DFT results

DFT (PBEsol) run on monoclinic MgScSe2I (space group P2/m) finished: arithmetic mean of the Voigt and Reuss shear moduli = 12.92 GPa, Hill-averaged Young's modulus = 34.03 GPa, Hill-averaged Poisson ratio = 0.317, polycrystalline longitudinal sound velocity = 3.335 km/s, transverse acoustic velocity v_T in polycrystalline form = 1.728 km/s
DFT (PBE) run on monoclinic ordered Ge0.5Si2.5N4 (space group Pm), -3% uniaxial strain along [010] finished: calculated band-gap energy = 3.90 eV
HSE06@PBE run on monoclinic indium aluminum antimonide (InAl2Sb3) (space group Cm) finished: calculated minimum direct band gap = 1.263 eV
PBEsol+D3(BJ) run on CdMg2ZnS3Se (space group Cm), +1.2% biaxial strain in the (001) plane finished: directionally averaged hole effective mass (harmonic mean) = 0.476 mₑ, elastic strain energy = 0.931 meV per atom, mean in-plane normal stress in the tension-positive convention = 0.605 GPa
DFT (PBEsol) run on B2 ScRu, +3% biaxial strain in the (111) plane finished: min. optical phonon freq. at Γ (imag. as negative) = 200.3 cm-1
DFT (LDA) run on Ag2In (space group Cm), -1.2% biaxial strain in the (001) plane finished: density of states within about 0.2 eV of the Fermi energy = 0.249 states/eV per atom, elastic strain energy = 2.408 meV per atom, mean in-plane normal stress in the tension-positive convention = -1.647 GPa
DFT (LDA) run on trigonal Sc2Ge2Te5 (space group P-3m1), -3% biaxial strain in the (0001) plane finished: min. optical phonon freq. at Γ (imag. as negative) = 39.79 cm-1
DFT (LDA) run on rhombohedral scandium indium gallium oxide (ScInGa2O6) (space group R3), -0.5% biaxial strain in the (0001) plane finished: lattice strain Δd/d_0 of the (0001) planes = 0.488 %
PBE+D3(BJ) run on Hf2ZrTiS8 (space group P2/m), +4.5% uniaxial strain along [010], other dimensions held finished: min. optical phonon freq. at Γ (imag. as negative) = -69.44 cm-1
DFT (PBE) run on orthorhombic ordered TlCl0.25Br0.75 (space group Cmmm) finished: lattice parameter along the a axis = 8.013 Å, b lattice parameter = 16.02 Å, unit cell dimension c = 4.008 Å, ρ_calc = 7.053 g/cm^3, average nearest-neighbor distance = 3.440 Å
MS2 run on trigonal Te (space group P3121) finished: volume = 32.4 Å³ per atom; vs experiment: volume 33.77 Å³/atom (diffraction)
PBE+D3(BJ) run on trigonal VSn3S4Se4 (space group P-3m1) finished: lattice parameter along the a axis = 3.656 Å, unit cell dimension c = 23.23 Å, ρ_calc = 5.256 g/cm^3, average nearest-neighbor distance = 2.588 Å, smallest first-neighbour distance of sulfur = 2.578 Å, d_max from S to its first coordination shell = 2.582 Å
PBE+D3(BJ) run on monoclinic HfSSe (space group C2/m), at 6 GPa (remark: without LO-TO splitting) finished: maximum zone-center phonon frequency (no LO-TO splitting) = 330 cm-1
DFT (PBE) run on Hf2CN (space group R-3m), +3% biaxial strain in the (11-20) plane finished: calculated band-gap energy = 0.00 eV
HSE06@PBE run on monoclinic ordered Mg0.5Zn0.5SiO3 (space group Cm), on the lattice of MgZnGe2O6 finished: calculated minimum direct band gap = 5.163 eV
PBE+D3(BJ) run on InGaSSe (space group P3m1), +1.2% biaxial strain in the (0001) plane finished: min. optical phonon freq. at Γ (imag. as negative) = 21.74 cm-1
DFT (PBEsol) run on orthorhombic titanium iridium oxide (TiIrO4) (space group Cmmm), +2% uniaxial strain along [001] finished: lattice parameter along the a axis = 6.370 Å, b lattice parameter = 6.389 Å, unit cell dimension c = 3.119 Å, ρ_calc = 7.955 g/cm^3, average nearest-neighbor distance = 1.967 Å, smallest first-neighbour distance of titanium = 1.970 Å
DFT (PBEsol) run on monoclinic ordered Hf0.5Ti0.5WSi2 (space group Pm) finished: volume = 14.7 Å³ per atom
AM05 run on Sr2RuFeO6 (space group Fm-3m) (remark: doubtful) finished: volume = 11.7 Å³ per atom
GW (G0W0@PBE) run on zinc blende copper monochloride (space group F-43m) finished: calculated band-gap energy = 1.19 eV; vs experiment: band gap 3.39 eV (γ)
DFT (PBEsol) run on RbInH4 (space group I-4m2) finished: effective mass of electrons = 0.39 mₑ
B3LYP run on stannite Cu2HgSnSe4 finished: calculated band-gap energy = 0.56 eV; vs experiment: band gap 0.17 eV (stannite, 300 K, direct)
MS2 run on hexagonal HfSnSe2Te2 (space group P-6m2), at 3 GPa finished: density of states within about 0.2 eV of the Fermi energy = 0.362 states/eV per atom
DFT (PBEsol) run on LuInGa2O6 (space group P-3m1) finished: min. optical phonon freq. at Γ (imag. as negative) = 77.94 cm-1